Simulation summary

According to PBEsol, tetragonal Sc2AgRh [P4/mmm, tetragonal] has a theoretical E_gap of 0.0 eV.

At the GW (G₀W₀@PBE) level, trigonal CaGaSiH [P3m1, trigonal] (-1.5% biaxial strain in the (0001) plane) shows a theoretical E_gap of 0.7 eV.

According to GW (G₀W₀@PBEsol), 2H-silicon carbide (+0.8% biaxial strain in the (11-20) plane) has a theoretical E_gap of 3.1 eV. When unstrained SiC (2H, P63mc) is measured, the band gap is 3.3 eV.

At the HSE06 level, rhombohedral AlGaF6 [R-3, rhombohedral] shows a theoretical E_gap of 8.7 eV.

According to PBE0, trigonal InGaN2 [P3m1, trigonal] has a theoretical E_gap of 2.1 eV. In the lab, In0.5Ga0.5N (alloy, wurtzite, P63mc) shows a band gap of 1.75 eV (film, 295 K, optical absorption).

At the PBEsol level, trigonal VMoCSi [P3m1, trigonal] shows a theoretical E_gap of 0.0 eV.

According to BLYP, hexagonal close-packed zinc (at 5 GPa) has a theoretical E_gap of 0.0 eV. In the lab, Zn (P63/mmc) at ambient pressure shows a band gap of 0 eV (a metal, no gap).

According to optB88-vdW, chalcopyrite silver aluminum telluride has a theoretical E_gap of 1.0 eV. As measured, it has a band gap of 2.27 eV (chalcopyrite, 300 K).

According to r2SCAN, β-magnesium silicide has a theoretical E_gap of 0.4 eV. As measured, it has a band gap of 0.77 eV (extrapolated to 0 K).

At the PBE level, B2 RuGa [Pm-3m, cubic] (at 4.5 GPa) shows a theoretical E_gap of 0.0 eV.

According to MS2, zinc-blende gallium phosphide [F-43m, cubic] has a theoretical E_gap of 1.9 eV. When it is measured, the band gap is 2.25 eV (p-type).

According to HSE06@PBE, trigonal MgCd2Se3 [P3m1, trigonal] has a theoretical E_gap of 1.9 eV.